First-principles data

Compound	Space group	System	Functional	Remark	IP [eV]	experiment
AgIn₂Te₃I(010) surface	Cm, no. 8	t_film = 4.4 Å	AM05	-	4.76	-
hafnium(IV) nitride(001) surface	C2/m, no. 12	t_film = 10.8 Å	HSE06	-	5.87	-
Cu₂HfSSe₂(001) surface	C2/m, no. 12	t_film = 19.9 Å	r2SCAN	-	4.60	-
MgPb₃S₂Se₂(112̄0) surface	R3m, no. 160	t_film = 6.2 Å	HSE06	-	4.90	-
Fr2NbSeBr5	I4mm	(100) surface, 7.6 Å film	r2SCAN	-	6.30	-
Rb2PdSSe	Imm2	(100) surface, 7.4 Å film	PBEsol	-	2.84	-
InSbSeTe₂	-	neutral Te vacancy (V_{Te}) (next to 3 In) in a sheet, 35 atoms/cell	HSEsol	doubtful	4.79	-
TiMo2SiC4	P3m1	(11-20) surface, 6.6 Å film	HSE06	doubtful: this k-mesh is coarse for a metal	4.40	-
Li₂CaI₄ (lithium calcium iodide)	C2/m, no. 12	(110) facet, t_film = 17.3 Å	HSE06	-	7.16	-
In4GaAs3Sb2	Cm	(010) surface, 6.6 Å film	PBEsol	-	4.79	-
lithium chloride(110) surface	F4̄3m, no. 216	t_film = 7.7 Å	r2SCAN	-	7.91	-
BaMgF4	-	(010) film, about 7 Å thick	LDA	-	8.59	-
cesium hexafluoroplatinate(IV)	Fm3̄m, no. 225	(110) facet, t_film = 9.5 Å	vdW-DF-C09	-	6.48	-
SrAuAs	P63/mmc	(11-20) surface, 8.9 Å film	PBEsol	-	3.76	-
Ca₄GeS₅(100) surface	I4, no. 79	t_film = 13.3 Å	HLE16	-	5.52	-
Sr₂CN₂F₂(112̄0) surface	P3̄m1, no. 164	t_film = 10.0 Å	r2SCAN	-	4.07	-
Rb₃Mn₂Br₇ (rubidium manganese bromide)	I4/mmm, no. 139	(100) facet, t_film = 7.9 Å	HSE06	not the ground state	5.58	-
CsCdAs (cesium cadmium arsenide)	P4/nmm, no. 129	(100) facet, t_film = 9.2 Å	r2SCAN+rVV10	-	2.94	-
AgSnCl₃ (silver tin chloride)	R3̄, no. 148	(0001) facet, t_film = 12.0 Å	LAK	-	6.91	-
Mo₃S₃SeTe₂	Cm, no. 8	2D form, 1 monolayer	HSE12s	doubtful	5.22	-
MgHgI₂ (magnesium mercury iodide)	R3̄m, no. 166	(112̄0) facet, t_film = 6.1 Å	r2SCAN	-	6.04	-
rock salt tin(II) selenide(110) surface	-	t_film = 8.4 Å	optB88-vdW	-	4.77	SnSe (orthorhombic (GeS-type, Pnma)): ionisation energy = 4.92 eV ((100) face, XPS secondary cut-off)
HfZrSnS6	R3	sheet, 3 layers	HSE12	-	7.51	-
Al5PAsSb3	Imm2	(010) surface, 8.4 Å film	HSE06	-	5.24	-
sodium bisulfide(112̄0) surface	R3m, no. 160	t_film = 19.9 Å	LDA	-	5.62	-
FrLuS₂ (francium lutetium sulfide)	P6₃/mmc, no. 194	(112̄0) facet, t_film = 4.0 Å	HSE12	-	5.74	-
InAlO₃ (indium aluminum oxide)	-	slab cut parallel to the (100) plane, film thickness ~10 Å, plane indexed on the ordered lattice	LDA	-	7.10	-
Sr₄CaS₅ (strontium calcium sulfide)	I4/mmm, no. 139	(100) facet, t_film = 6.3 Å	mBEEF	-	4.09	-
magnesia(112̄0) surface	P6₃mc, no. 186	t_film = 8.1 Å	r2SCAN	-	5.73	MgO (Fm-3m): ionisation energy = 9.1 eV (UPS)
CaYAuGe (calcium yttrium gold germanide)	F4̄3m, no. 216	(110) facet, t_film = 5.0 Å	HSE06	-	3.41	-
HfZrTiS₆ (hafnium zirconium titanium sulfide)	-	2D form	r2SCAN+rVV10	-	6.54	-
cobalt pyrovanadate(010) surface	C2/m, no. 12	t_film = 12.7 Å	r2SCAN	-	5.80	-